Computed values

Crystal, Space group, Functional, Remark, Result, experiment
CaY₄Ge₃, "P3̄1m, no. 162", r2SCAN, -, net spin moment 0.0 μB per atom, -
Zr₅Bi₃P, "P6₃/mcm, no. 193", PBEsol, -, "mean linear thermal expansion coefficient at room temperature (full QHA, PBEsol) 10.9 ppm/°C; degree of compensation of positive thermal expansion by NTE modes at room temperature, calculated with PBEsol 0.0 %", -
RbZr₃C₂O₂, "P6₃/mmc, no. 194", r2SCAN, -, mean atomic volume 14 Å³/atom, -
Zn₂NI, "I4̄2d, no. 122", r2SCAN, -, calculated density 5.76 g/cc; energy of cohesion 2.57 eV/atom, -
nickel diselenide, "P3̄m1, no. 164", r2SCAN+rVV10, -, mean atomic volume 18 Å³/atom, NiSe2 (Pa-3): volume = 17.67 Å³/atom (diffraction)
CsCo₂TaS₆, "P3̄1m, no. 162", HSE06, -, calculated minimum direct band gap 1.61 eV, -
pyrochlore sodium antimonate, -, r2SCAN, without LO-TO splitting, highest Γ-point phonon frequency 823 cm^-1, -
Hg₃SnF₆, "C2/m, no. 12", HSE06, -, calculated minimum direct band gap 3.18 eV, -